DFT results

Q: What does r2SCAN give for CsBeVS3 in P63/mmc?
A: The volume is 21.5 Å^3/atom.

Task: estimate the r2SCAN result for monoclinic ZrO2 (zirconium oxide) in P21/m, No. 11 (non-spin-polarized).
Answer: volume 11.8 Å^3/atom
In experiments on ZrO2 (P21/c), the volume is 11.70 Å³/atom (diffraction).

Task: estimate the HSE06 result for anosovite-type tritantalum pentanitride.
Answer: volume 12.7 Å^3/atom
In the lab, it shows a volume of 12.73 Å³/atom (diffraction).

Q: What does r2SCAN+rVV10 give for trigonal Sc4MnCo6Si in P-3m1, No. 164?
A: The volume is 13.4 Å^3/atom.

Task: estimate the r2SCAN result for monoclinic Cs5KAsI3 in P21/c, No. 14.
Answer: volume 54.0 Å^3/atom

Q: What does r2SCAN give for tetragonal TiSnSi in P4/nmm, No. 129?
A: The volume is 18.2 Å^3/atom.

Q: What does r2SCAN+rVV10 give for monoclinic CaBi(PO4)Cl2 in C2, No. 5?
A: The volume is 17.6 Å^3/atom.

Task: estimate the r2SCAN+U result for AlMo5O9 in P-3.
Answer: volume 11.4 Å^3/atom

Task: estimate the r2SCAN result for tetragonal VCrC in P4/nmm, No. 129.
Answer: volume 10.3 Å^3/atom

Q: What does r2SCAN give for orthorhombic Fe3CoNi4B4 in Aem2, No. 39?
A: The volume is 8.8 Å^3/atom.

Q: What does r2SCAN give for hexagonal TiNb4Te8 in P63/mmc, No. 194?
A: The volume is 26.1 Å^3/atom.

Task: estimate the r2SCAN+U result for orthorhombic CoPtGa2O6 in Pbam, No. 55.
Answer: volume 10.7 Å^3/atom

Q: What does r2SCAN+U give for monoclinic Ac4NiMn3O12 in C2/m, No. 12?
A: The volume is 12.4 Å^3/atom.

Q: What does r2SCAN give for BaRu6O12 in P4/n?
A: The volume is 12.2 Å^3/atom.

Q: What does r2SCAN give for hexagonal CuGa3O3 in P63/m, No. 176 (non-spin-polarized)?
A: The volume is 13.2 Å^3/atom.

Task: estimate the r2SCAN result for trigonal ZnW2O5 in P3m1, No. 156.
Answer: volume 11.2 Å^3/atom

Task: estimate the r2SCAN+U result for monoclinic Ca4MgFe8O17 in C2, No. 5.
Answer: volume 11.7 Å^3/atom

Q: What does r2SCAN give for triclinic Cu2HfO4 in P-1, No. 2?
A: The volume is 10.9 Å^3/atom.

Q: What does r2SCAN give for tetragonal Ga2C in I-4m2, No. 119?
A: The volume is 17.2 Å^3/atom.

Task: estimate the HSEsol result for LiCuTe in F-43m.
Answer: volume 19.7 Å^3/atom

Task: estimate the r2SCAN+U+rVV10 result for monoclinic Cr2SnO5 in P21/c, No. 14.
Answer: volume 10.5 Å^3/atom

Task: estimate the r2SCAN+U result for orthorhombic CoIrO3 in Pmn21, No. 31.
Answer: volume 11.1 Å^3/atom

Q: What does r2SCAN+U+rVV10 give for CuFeGaRhO5 in P3m1?
A: The volume is 11.0 Å^3/atom.

Q: What does r2SCAN give for Ba3Bi4 in C2/m (no spin)?
A: The volume is 40.2 Å^3/atom.

Q: What does r2SCAN give for orthorhombic LaTaCuSi in Pmma, No. 51?
A: The volume is 20.4 Å^3/atom.

Q: What does r2SCAN+rVV10 give for SrCoMoN3 in P21/c?
A: The volume is 14.8 Å^3/atom.

Task: estimate the r2SCAN+rVV10 result for tetragonal Y3RuSb4 in P4/nmm, No. 129.
Answer: volume 27.4 Å^3/atom

Task: estimate the r2SCAN result for hexagonal Ca15B8 in P-62m, No. 189 (non-spin-polarized).
Answer: volume 32.8 Å^3/atom

Q: What does r2SCAN+U+rVV10 give for orthorhombic TiTaF7 in C2221, No. 20?
A: The volume is 13.4 Å^3/atom.

Q: What does r2SCAN give for TiVMnC in I4mm?
A: The volume is 11.8 Å^3/atom.

Task: estimate the r2SCAN result for triclinic K14(Se3)(PO4)4 in P1, No. 1.
Answer: volume 18.7 Å^3/atom

Q: What does r2SCAN give for trigonal LaMg3N3 in P-31m, No. 162?
A: The volume is 14.7 Å^3/atom.